First-principles data

At the r2SCAN level, K2Mg(CO3)2 in R-3m shows a K0 of 64 GPa. In the lab, K2Mg(CO3)2 (R-3m) shows a bulk modulus of 57 GPa (single crystal, synchrotron single-crystal XRD in a diamond-anvil cell).

According to optB86b-vdW, NiSi₃Y in No. 65 has a V/N of 16.2 Å³ per atom. Experimentally, NiSi3Y (Amm2) has a volume of 16.59 Å³/atom (diffraction).